Simulation summary

Calculations on MgGaAl (space group I41/amd) with r2SCAN yield a theoretical density of 3.76 g/cm3, a ΔE vs. competing phases of 77 meV atom⁻¹, a cohesive energy of the solid of 2.76 eV per atom and a DOS at EF of 0.38 per eV per atom.

With r2SCAN, we obtain for hexagonal Nd2O3 a highest principal lattice thermal conductivity (LTC) at 300 K from an r2SCAN phonon BTE calculation of 5.47 W/(m·K).

Calculations on Fe4CoAl2 (space group #166) with PBEsol yield a mean spin polarisation of the phonon-limited current of 26 %, a highest spin polarisation of the phonon-limited conductivity along any direction of 71 %, a magnitude of the mean spin polarization P of the phonon-limited conductivity of 26 % and a minimum eigenvalue of the electron-phonon resistivity tensor ρe-ph at 300 K of 25.69 μΩ cm.

Calculations on AuInSe2 (space group #121) with TASK yield a calculated energy band gap of 2.54 eV.

Calculations on Sc5Si2Sb2 (space group Cmce) with r2SCAN yield a root-mean-square band velocity at EF of 2.00 10⁵ m/s, an ωp,a of 1.31 eV, a b-axis plasma frequency of 2.19 eV and an ωp,c of 2.04 eV.

Calculations on CaGe(PO4)2 (space group #15) with r2SCAN yield a theoretical density of 3.63 g/cm3, a ΔE vs. competing phases of -6 meV atom⁻¹ and a cohesive energy of the solid of 5.46 eV per atom.

With AMSET without the carriers' screening of phonons (r2SCAN's bands fitted to HSE06's, with spin-orbit coupling), we obtain for InO(OH) (space group Pmn21) a ratio of POP to total scattering rate for holes in the pristine crystal at T = 600 K of 93 %, a best-to-worst-axis S²σ ratio at 600 K from AMSET, at the hole concentration that maximises the best-axis S²σ of 1.5, a maximum p-type power factor along the best axis at 600 K from AMSET of 5.1 μW/(cm K²), a hole conductivity σp from AMSET (10¹⁹ holes/cm³, 600 K) of 1 S/cm and a hole mobility at p = 10¹⁹ cm⁻³ and 600 K (AMSET) of 1 cm2/V·s.

When IrTe2 (P-3m1) is measured, the work function is 5.3 eV (single crystal, (001) face, 298 K, photoemission secondary-electron edge). Calculations on IrTe2 (0001) (space group #164) with r2SCAN+rVV10 yield a workfunction of 5.15 eV.

Calculations on BeSnAsP (space group I212121) with r2SCAN yield a theoretical density of 4.61 g/cm3, a ΔE vs. competing phases of 8 meV atom⁻¹ and a cohesive energy of the solid of 3.60 eV per atom.

With r2SCAN+rVV10, we obtain for In5Bi2Te (114) (space group #140) a workfunction of 4.27 eV.

Calculations on Y2CTe (space group #194) with r2SCAN+rVV10 yield a r2SCAN BTE mean free path Λ50 at 50% thermal conductivity accumulation at 300 K of 17.4 nm and a four-phonon contribution to the total scattering rate of heat-carrying phonons at 300 K (BTE, r2SCAN) of 5.9 %.

Calculations on ordered Hg0.2Cd0.8Te (space group #82) with r2SCAN yield a ΔHf of -0.50 eV per atom.

Calculations on LuTaN2 (space group #194) with r2SCAN yield a V/N of 11.6 A^3/atom.

With HSE06 with spin-orbit coupling, we obtain for MgMoN2 (space group P63/mmc) a DOS effective mass of electrons in the n region of 2.65 m_e and a calculated Eg^dir − Eg of 1.09 eV.

With r2SCAN, we obtain for YRhIn5 (space group #123) a theoretical density of 7.97 g/cm3, a ΔE vs. competing phases of -24 meV atom⁻¹, a cohesive energy of the solid of 3.62 eV per atom and a DOS at EF of 0.30 per eV per atom.

With the Boltzmann equation for a metal (r2SCAN, scaled by Ziman's formula, with PBEsol's spin-orbit correction), we obtain for cubic PtBi2 a r2SCAN Ziman electron-phonon resistivity at 77 K, SOC-corrected where applicable of 7.61 μΩ cm.

With r2SCAN, we obtain for Zr8O3N2 (space group #12) a K0 of 183 GPa.

Calculations on FeGeSi30 (space group P1) with r2SCAN yield a G-modulus of 64 GPa and a modulus of elasticity of 156 GPa.

With perturbation theory (r2SCAN), we obtain for chalcopyrite AgAlS2 (space group I-42d) a high-frequency dielectric constant used as input to AMSET of 5.3.

With HSE06, we obtain for YAsTe (space group #62) a calculated energy band gap of 0.57 eV.

With r2SCAN+rVV10, we obtain for MgBeSn2As4 (space group I-4) a ΔHf of -0.30 eV per atom.

With r2SCAN, we obtain for VIr5 (space group #123) a theoretical density of 19.99 g/cm3, a ΔE vs. competing phases of 29 meV atom⁻¹ and a DOS at EF of 0.80 per eV per atom.

With anisotropic Eliashberg theory in PBEsol, we obtain for CaPdSi (space group P21/c) a superconducting critical temperature Tc (anisotropic Migdal–Eliashberg) of 0.7 K.

Calculations on La3InC (space group Pm-3m) with r2SCAN, for the best-conducting or the mean polarisation (remark: above a zero of ε1 at 0.46 eV that is too damped to count) yield a ħω_p of the lowest plasmon (most conductive polarisation or polarisation average) of 7.35 eV.

Calculations on CdInSbTe (space group #29) (temperature: 300) with Boltzmann equation in r2SCAN+rVV10 yield a directionally averaged lattice thermal conductivity κL at 300 K from the r2SCAN phonon BTE of 3.60 W/(m·K), a κ_lat along the lowest-conductivity axis (T = 300 K, BTE, r²SCAN) of 3.43 W/(m·K), an anisotropy factor κ_lat(max)/κ_lat(min) at T = 300 K from the BTE with the r2SCAN meta-GGA of 1.15, a ⟨Γ/ω⟩ (phonon BTE, r2SCAN, 300 K) of 2.00 % and a wave-like tunneling fraction of the lattice thermal conductivity at 300 K from the Boltzmann transport equation with r2SCAN of 3.00 %.

As measured, MnSe (P63mc) has a band gap of 3.5 eV (nanostructure, optical gap). With HSE06, we obtain for wurtzite MnSe a calculated min. direct gap of 3.33 eV.

Calculations on double perovskite Sr2NiWO6 (space group #87) with derived from displacements and Berry phases for the dielectric response (r2SCAN+U) yield an average frequency ω_avg of the polar lattice vibrations of 191 cm^-1.

Calculations on La4As3Se (space group #65) with phonons alone in r2SCAN, at 300 K yield a conduction-electron mean free path at 300 K calculated with r2SCAN plus any correction for spin-orbit interaction of 12.9 nm and a phonon-limited electrical resistivity at 300 K (r2SCAN, including any spin-orbit correction) of 24.22 μΩ cm.

Experiment gives CsAlO2 (Fd-3m) a volume of 16.60 Å³/atom (diffraction). With r2SCAN, we obtain for CsAlO2 (space group Fd-3m) a V/N of 16.8 A^3/atom.

Calculations on Li2ZrTeO6 (space group #146) with PBE0 yield a high-frequency relative permittivity of 3.73, a lowest Γ-point optical vibrational wavenumber of 157 cm^-1 and a highest Γ-point phonon frequency including LO–TO splitting of 854 cm^-1.

Calculations on tetragonal LaVO4 with HSE06+D3 yield a calculated min. direct gap of 4.73 eV and a theoretical density of 4.76 g/cm3.

Calculations on Fe10GaB3 (100) (space group #225) with r2SCAN yield a surface formation energy of 2.38 J m-2.